DFT results

| crystal | space group | system | method | remark | result | experiment |
|---|---|---|---|---|---|---|
| D022 TaAl3 | I4/mmm | sheared by +1.5% between the [100] and [001] axes | r²SCAN | - | DOS within ~0.2 eV of EF 0.150 states/eV per atom; mean carrier speed at the Fermi energy 3.370 10⁵ m/s; E(ε) − E(0) 1.282 meV per atom; τ 1.752 GPa | - |
| HfNbC2 | R-3m | +2% biaxial strain in the (11-20) plane | rSCAN | - | mean carrier speed at the Fermi energy 6.338 10⁵ m/s | - |
| KLiBe2As2 | P-3m1 | using the KLiBe2P2 cell parameters | GGA-PBEsol | - | calculated E_gap 1.1 eV | - |
| InGa5TlSb7 | R3m | - | PET-OMat-S+D3(BJ) (machine-learned potential) | - | formation energy from the elements 0.0 eV atom⁻¹ | - |
| Ca5Cd | P4/mmm | - | GGA-PBEsol | - | DOS within ~0.4 eV of EF 1.026 states/eV per atom; Γ-point frequency of the computational cell's topmost phonon branch 170.9 cm^-1 | - |
| Be2Cd2SeTe3 | Amm2 | - | PET-MAD-S 1.6 (machine-learned potential) | without LO-TO splitting | highest optical phonon frequency at Γ 458 cm^-1 | - |
| CsPbCO3F | P-6m2 | - | DD-r2SCANH | - | calculated E_gap 6.2 eV | band gap = 4.1 eV (experimental value quoted from Tran et al. 2014) |
| PtS2 | R-3m | -1.2% biaxial strain in the (0001) plane | rev-vdW-DF2 | - | E(ε) − E(0) 3.652 meV per atom; average of the two in-plane principal stresses (tension taken as positive) -2.472 GPa | - |